DFT results

| Compound | Space group | System | measured | Theory | Result |
|---|---|---|---|---|---|
| monoclinic Rb2CaHfSe4 | C2/m | (010) facet, slab thickness = 4.0 Å | - | PET-MAD-S 1.6 (machine-learned potential) | γ_surf 0.3 J/m2 |
| orthorhombic Ba2SrTi3O9 | Amm2 | nitrogen substituting for oxygen (NO) (site 3 of 5), x_N = 5.56% | - | HSE | computed E_LUMO − E_HOMO 2.147 eV; M_tot per cell 1 Bohr magnetons; maximum atom-resolved spin moment 0.552 Bohr magnetons |
| orthorhombic Pt2Ge3 | Pnma | (100) facet, slab thickness = 8.2 Å | - | GGA-PBE | computed band gap 0.0 eV |
| triclinic Cd3Br4Cl2 | P-1 | sheet, 2-layer stack | - | PET-OMat-S+D3(BJ) (machine-learned potential) | cleaving energy 0.2 J/m2 |
| InN | F-43m | - | a = 4.98 Å (3C, 298 K), density = 6.97 g/cm³ (cubic, X-ray) | GGA-PBEsol | a 4.989 Å; density 6.892 g/cm^3; mean nearest-neighbour (NN) spacing 2.160 Å; mean interatomic distance between indium and its 4 nearest neighbouring atoms 2.160 Å |
| rhombohedral ScAlO3 | R3c | neutral aluminum-site vacancy (VAl), supercell of 40 atoms | - | r²SCAN | M_tot per cell 3 Bohr magnetons; maximum atom-resolved spin moment 0.464 Bohr magnetons |
| beta-HgS | F-43m | (110) surface, 16.6 Å film | HgS (F-43m): optical gap = 0.54 eV (film, absorption edge from transmission and reflection) | GGA-PBEsol | computed minimum direct band gap 0.240 eV |
| orthorhombic HfZrO4 | Pmmn | (010) facet, slab thickness = 7.1 Å | - | HSE06@PBE | IP 7.0 eV |
| monoclinic SnSi3CGe3 | Pm | arsenic substituting for germanium (AsGe) (next to 2 Si and 2 Sn), x_As = 16.7% | - | DFT-LDA | DOS within ~0.4 eV of EF 0.162 states/eV per atom |
| MgZnTe2 | P3m1 | neutral Zn vacancy (site 2 of 2), 32-atom cell, from the pure elements | - | GGA-PBE | defect formation energy 2.5 eV |
| WMo2Se6 | Cm | sheet, 1 layer | - | PBE+D3(BJ) | cleaving energy 0.6 J/m2 |
| hexagonal PbSiC2 | P6_3mc | (11-20) facet, slab thickness = 5.1 Å | - | GGA-PBE | computed band gap 0.3 eV |